First-principles data

crystal & symmetry & case & method & volume [Å³/atom] & measured \\
\hline
C9H11NO3 & P1 & - & rVV10 & 9.0 & volume = 9.32 Å³/atom (173 K, diffraction) \\
anti-rutile Ti2N & - & -3% uniaxial strain along [001] & GFN1-xTB (tight binding) & 12.2 & unstrained Ti2N (P42/mnm): volume = 12.37 Å³/atom (diffraction) \\